Formula & Symmetry & Functional & Remark & Result & measured \\
\hline
scheelite-type sodium periodate & - & B3LYP & - & unit-cell parameter a 5.416 Å; c-axis lattice parameter 12.226 Å & a = 5.32, c = 11.93 Å (scheelite type) \\
pyrite-type osmium diselenide & - & SCAN & - & unit-cell parameter a 5.937 Å & a = 5.945 Å (pyrite type) \\
Fe2VSn & Fm-3m & r²SCAN+D3 & - & unit-cell parameter a 6.003 Å & a = 5.959 Å (diffraction) \\
pyrope (Mg3Al2Si3O12) & - & vdW-DF-cx & - & unit-cell parameter a 11.498 Å & a = 11.459 Å (298 K, X-ray powder diffraction at 25 °C) \\
NaCl-type lithium iodide & - & r²SCANh & - & unit-cell parameter a 6.019 Å & a = 6 Å (rock salt, X-ray diffraction) \\
Zr5Sn3 intermetallic & No. 193 & B3LYP & - & unit-cell parameter a 8.579 Å; c-axis lattice parameter 5.841 Å & a = 8.461, c = 5.777 Å (hexagonal Mn5Si3-type, powder XRD Rietveld refinement) \\
hexagonal PtSn & - & r2SCAN & - & unit-cell parameter a 4.137 Å; c-axis lattice parameter 5.475 Å & a = 4.103, c = 5.428 Å (NiAs type) \\
BaCoF4 & Cmc21 & HSE06 & - & unit-cell parameter a 4.182 Å; unit cell dimension b 14.809 Å; c-axis lattice parameter 5.913 Å & a = 4.21 Å (on the paper's own axes) \\
BiCdO2Cl & No. 11 & revPBE & it relaxed far from the starting structure & unit-cell parameter a 6.766 Å; unit cell dimension b 4.302 Å; c-axis lattice parameter 7.736 Å; crystallographic angle β 90.11 ° & a = 7.588, b = 4.14, c = 6.059 Å (293 K, powder X-ray diffraction, on the paper's own axes) \\
Hf3Si2 & P4/mbm & r²SCAN+D4 & - & unit-cell parameter a 6.991 Å; c-axis lattice parameter 3.649 Å & a = 7 Å (U3Si2 type) \\
hexagonal Mn3Ge & - & r²SCAN0 & - & unit-cell parameter a 5.791 Å; c-axis lattice parameter 4.579 Å & a = 5.347 Å (D0_19, composition Mn3.4Ge) \\
Cs2PdSe8 (cesium palladium selenide) & No. 142 & r2SCAN & - & unit-cell parameter a 15.228 Å; c-axis lattice parameter 13.159 Å & - \\
NaAsS2 & No. 14 & BLYP & it relaxed far from the starting structure & unit-cell parameter a 6.156 Å; unit cell dimension b 12.035 Å; c-axis lattice parameter 5.805 Å; crystallographic angle β 87.61 ° & - \\
zircon-type ZrSiO4 & - & vdW-DF3-opt2 & - & unit-cell parameter a 6.630 Å; c-axis lattice parameter 6.013 Å & a = 6.6, c = 5.98 Å (zircon, single crystal, high (undamaged) zircon) \\
cubic cesium lead chloride & No. 221 & optB86b-vdW & - & unit-cell parameter a 5.644 Å & a = 5.605 Å (perovskite, high-temperature form, above 47 C) \\
KB3O5 (potassium triborate) & No. 14 & HSE06 & - & unit-cell parameter a 9.425 Å; unit cell dimension b 6.670 Å; c-axis lattice parameter 21.169 Å; crystallographic angle β 94.04 ° & - \\
Na6Si3OS8 & No. 14 & optB88-vdW & - & unit-cell parameter a 6.784 Å; unit cell dimension b 14.325 Å; c-axis lattice parameter 17.439 Å; crystallographic angle β 112.34 ° & - \\
Nb2C & Pnma & PBE & - & unit-cell parameter a 10.966 Å; unit cell dimension b 3.100 Å; c-axis lattice parameter 4.989 Å & - \\
CsGdZnTe3 & Cmcm & r²SCAN+D4 & - & unit-cell parameter a 4.428 Å; unit cell dimension b 16.899 Å; c-axis lattice parameter 11.753 Å & a = 4.416, b = 16.715, c = 11.699 Å (153 K, diffraction, on the paper's own axes) \\
V2GeC & No. 194 & r²SCAN+D3 & - & unit-cell parameter a 2.984 Å; c-axis lattice parameter 11.977 Å & a = 3.003, c = 12.256 Å (powder XRD) \\
MoPt intermetallic & No. 51 & optB88-vdW & - & unit-cell parameter a 4.506 Å; unit cell dimension b 2.755 Å; c-axis lattice parameter 4.976 Å & a = 4.475, b = 2.729, c = 4.914 Å (on the paper's own axes) \\
Ni3TeO6 (nickel orthotellurate) & No. 146 & r²SCAN+D4 & - & unit-cell parameter a 5.089 Å; c-axis lattice parameter 13.719 Å & a = 5.103, c = 13.755 Å (diffraction) \\
Cs2SnP2Se6 & No. 14 & r²SCAN+rVV10 & - & unit-cell parameter a 10.080 Å; unit cell dimension b 12.770 Å; c-axis lattice parameter 11.274 Å; crystallographic angle β 94.26 ° & - \\
RbC8 & Fddd & r²SCAN0 & - & unit-cell parameter a 4.927 Å; unit cell dimension b 8.532 Å; c-axis lattice parameter 22.578 Å & a = 4.926, b = 8.532, c = 22.471 Å (X-ray diffraction, on the paper's own axes) \\